Calculated properties

* PbSiCSn in #25, using the GeSiCSn cell parameters: PBEsol density of states within about 0.2 eV of the Fermi level 0.238 states/eV per atom, mean Fermi velocity 9.416 10⁵ m/s
* bismuth oxyfluoride in #166, -1.2% equibiaxial strain in (0001): GW (G0W0 from PBE) calculated smallest direct gap 4.221 eV [observed: unstrained BiOF (P4/nmm): band gap = 3.4 eV]
* lonsdaleite silicon, uniaxial [1-100] strain of +0.5%: PET-OMat-S (machine-learned potential) volume 20.5 Å³ per atom [observed: unstrained Si (Fd-3m): volume = 20.02 Å³/atom (diffraction)]
* LaPb3 in #221: PBEsol formation energy -0.51 eV per atom [observed: formation enthalpy = -229.3 kJ/mol (300 K, direct isoperibol calorimetry)]
* KLaRu2O6 in #123: PBE (remark: doubtful) largest spin moment on one atom 0.281 μB
* BAl3P2As2 in #156: PBEsol (remark: doubtful) mean electronic relative permittivity 10.08, long-wavelength refractive index (mean over directions) 3.175
* CuAu-ordered In0.5Ga0.5Sb: RPBE lowest optical phonon at the zone centre (negative if imaginary) 46.07 cm⁻¹
* Ba2ZrFeO6 in #225: PBE (remark: doubtful) density of states within about 0.2 eV of the Fermi level 0.403 states/eV per atom, spin polarisation near the Fermi level -99.34 %
* cubic scandium nitride, +4.5% equibiaxial strain in (001): SevenNet-0 (machine-learned potential) lowest optical phonon at the zone centre (negative if imaginary) 150.9 cm⁻¹
* EuB2C2 in #131: PBE+U net magnetic moment 1.38 μB per atom
* BaAg2S2 in #164: PBEsol calculated band gap 0.80 eV
* CaPbSn2O6 in P4/mmm: PBEsol density 7.264 g/cm³, mean distance to the nearest neighbour 2.184 Å, lattice constant a 4.048 Å, lattice constant c 8.100 Å, mean distance from the Sn site to its 6 nearest neighbours 2.025 Å
* Sc4Al3N7 in Immm, +2.4% biaxial strain in the (001) plane: PBEsol hole mass (harmonic mean over directions) 0.520 m_e, energy relative to the unstrained cell 17.71 meV/atom, mean in-plane stress, positive in tension 11.59 GPa
* Rh2CoNiAl4 in P4/mmm: PBE net magnetic moment 0.04 μB per atom
* ordered Sn0.125Si0.875 in #215, -1% equibiaxial strain in (001): AM05 volume 21.4 Å³ per atom
* RuCoNiSi6 in #156, +1% equibiaxial strain in (10-10): PBEsol lattice constant c 9.695 Å, density 5.304 g/cm³, mean distance to the nearest neighbour 2.314 Å, shortest distance from Si to its first shell of neighbours 2.268 Å, longest distance from Si to its first shell of neighbours 3.008 Å, strain normal to the (10-10) plane -1.220 %
* ordered Sn0.75Si0.25O2 in #148: vdW-DF-cx mean electron effective mass 0.13 electron masses
* EuLi2Ag3 in #65: LDA (VWN) net magnetic moment 1.19 μB per atom
* ordered InP0.5Sb0.5 in #160, +4.5% shear deformation between [1-100] and [11-20]: PBEsol energy relative to the unstrained cell 4.441 meV/atom, shear stress 1.107 GPa
* Ti8CN3 in #21, +2% equibiaxial strain in (001): PBEsol longest distance from C to its first shell of neighbours 2.086 Å, strain normal to the (001) plane -1.517 %
* Au2ZnSnSe4 in #121: rev-vdW-DF2 (remark: doubtful: it includes the strain energy of another functional's geometry) formation energy -0.15 eV per atom
* PtNi3Si4 in #146: PBEsol volume 12.1 Å³ per atom
* V6PN2 in #149: r2SCAN (remark: doubtful: it includes the strain energy of another functional's geometry) formation energy -0.76 eV per atom
* FeCo2Pd in #99: PBEsol net magnetic moment 1.63 μB per atom
* SbB2N3 in #36: PBEsol formation energy -0.45 eV per atom
* ordered Mg0.5Zn0.5O in #6: PBEsol shortest distance from Zn to its first shell of neighbours 1.968 Å, longest distance from Zn to its first shell of neighbours 2.002 Å
* CsKMgSe2 in #115: LDA (remark: doubtful) hole mass (harmonic mean over directions) 1.256 m_e
* ordered Zr0.5Hf0.5WSi2 in #25, under 4 GPa pressure: RPBE density of states within about 0.2 eV of the Fermi level 0.378 states/eV per atom
* Li in Im-3m: MEAM (force field) bulk modulus 16 GPa [observed: bulk modulus = 12 GPa (bcc)]
* Ba2TiPbO6 in #225: PBE (remark: doubtful) static dielectric constant 59.1
* rock-salt LaSb in Fm-3m, +1.5% biaxial strain in the (001) plane: PBE calculated band gap 0.00 eV [observed: unstrained LaSb (NaCl type, Fm-3m): band gap = 0 eV (a metal, no gap)]
* Hf2ZrS2Se4, sheet: HSE06@PBE calculated band gap 1.52 eV